LiO3 in Imm2
functional: DFT-PBEsol
V/N: 9.4 Å³/atom
experimental value: volume 9.78 Å³/atom (diffraction)

Ni3In in P63/mmc
functional: DFT-r2SCAN
remark: doubtful: the average over energy may be far from the value at the Fermi level itself, and can even change the other way
spin polarization ratio near the Fermi energy: -40.40 %

Sn2Ge2STe3 in Cm
functional: DFT-HSE06
remark: doubtful: the result may have an error that comes from the set-up or the analysis
strong-absorption onset (α = 10 μm⁻¹): 0.802 eV
reflectance at 589 nm: 72.68 %
589 nm refractive index: 5.239
Im(ñ) at 589 nm: 6.146

Ti2CN in P3m1, V substituting for Ti (site 6 of 6), 1 in 24
functional: DFT-HSE06
energy of substitution: 0.83 eV

tetragonal Ca<sub>2</sub>PdZn<sub>4</sub>Si<sub>3</sub> in P-4m2, No. 115, Na substituting for Ca (NaCa), 1 of 8 replaced
functional: DFT-r2SCAN
energy of substitution: 1.63 eV

cubic Ta<sub>3</sub>NbB<sub>4</sub> in Pm-3m, No. 221
functional: DFT-PBEsol
bulk elastic modulus: 264 GPa

orthorhombic BaMg<sub>2</sub>Au(0 0 1) in Cmcm, No. 63, 4.2 Å thin film
functional: DFT-HSE06
theoretical electronic band gap: 0.00 eV

trigonal SrMgAu<sub>2</sub>Ge<sub>2</sub>(11-20) in P-3m1, No. 164, 8.9 Å thin film
functional: DFT-PBEsol
work function φ: 3.94 eV

tetragonal Ti<sub>2</sub>Ir<sub>6</sub>B in P4/mmm, No. 123, Ru substituting for Ir (RuIr) (13-fold site), 1 of 24 replaced
functional: r2SCAN+rVV10
density of electronic states g(E) within roughly 0.4 eV on either side of the Fermi level: 0.343 states/eV per atom

AuInTe<sub>2</sub> in Pbcn, neutral tellurium antisite on the gold site, 32 atoms per supercell
functional: DFT (LDA)
theoretical occupied-unoccupied gap: 0.000 eV

orthorhombic BaAu<sub>2</sub>SnSe<sub>4</sub> in I222, No. 23
functional: DD-RSH-CAM
theoretical electronic band gap: 1.93 eV

W5Mo4 in C2/m
functional: DFT-HSE06
theoretical electronic band gap: 0.00 eV

monoclinic TiNiSnS<sub>3</sub> in P2<sub>1</sub>/m, No. 11, freestanding sheet, 1-layer slab
functional: vdW-DF2
work function φ: 4.21 eV

cubic Cs<sub>2</sub>ThCl<sub>6</sub> in Fm-3m, No. 225, K substituting for Cs (KCs), 1 of 8 replaced
functional: DFT-PBEsol
theoretical max. energy gap near E<sub>F</sub>: 4.880 eV
theoretical occupied-unoccupied gap: 4.880 eV

triclinic PdFe<sub>3</sub>CuNi<sub>2</sub> in P1, No. 1
functional: HISS
theoretical electronic band gap: 0.00 eV

rhombohedral Li<sub>4</sub>ZnN<sub>2</sub>(11-20) in R-3m, No. 166, 7.2 Å thin film
functional: DFT-r2SCAN
theoretical electronic band gap: 1.68 eV

tetragonal NiCuZnAl in P4mm, No. 99, neutral missing Zn atom (VZn), 32-atom supercell, elemental reference states
functional: PET-OMAD-S (machine-learned potential)
formation enthalpy: 1.49 eV

Cu3Au-type TaIr<sub>3</sub>, Zr substituting for Ta (ZrTa), 1 of 8 replaced
functional: DFT-r2SCAN
energy of substitution: -0.49 eV

monoclinic ZrSn<sub>2</sub>S<sub>2</sub>Se<sub>4</sub> in C2/m, No. 12
functional: r2SCAN+D3(BJ)
formation enthalpy: -0.83 eV atom⁻¹

hexagonal NbNiB in P-62m, No. 189, Co substituting for Ni (CoNi), 1 of 9 replaced
functional: r2SCAN+rVV10
density of electronic states g(E) within roughly 0.4 eV on either side of the Fermi level: 0.495 states/eV per atom
spin polarization ratio near the Fermi energy: -3.20 %
total spin moment m<sub>s</sub> of the cell: 1.623 Bohr magnetons
largest atomic spin magnetic moment: 1.332 Bohr magnetons

L12 Ni<sub>3</sub>Fe, Ti substituting for Ni (TiNi), 1 of 24 replaced
functional: DFT-PBEsol
remark: doubtful
density of electronic states g(E) within roughly 0.4 eV on either side of the Fermi level: 0.899 states/eV per atom
spin polarization ratio near the Fermi energy: -55.99 %
total spin moment m<sub>s</sub> of the cell: 35.49 Bohr magnetons
largest atomic spin magnetic moment: 2.861 Bohr magnetons

tetragonal KLiS in P4/nmm, No. 129
functional: DFT-HSE06
V/N: 21.5 Å³/atom

tetragonal MgRuGa in I4mm, No. 107
functional: DFT-PBEsol
elastic stiffness c13: 61.04 GPa
elastic stiffness c33: 99.04 GPa
elastic stiffness c44: 76.23 GPa
Poisson's ratio (Voigt–Reuss–Hill average): 0.232
longitudinal sound velocity v<sub>l</sub> (polycrystalline): 4.991 km/s
shear sound speed (polycrystalline): 2.949 km/s

WMo2CrN4 in P-6m2
functional: DFT-PBEsol
formation enthalpy: -0.57 eV atom⁻¹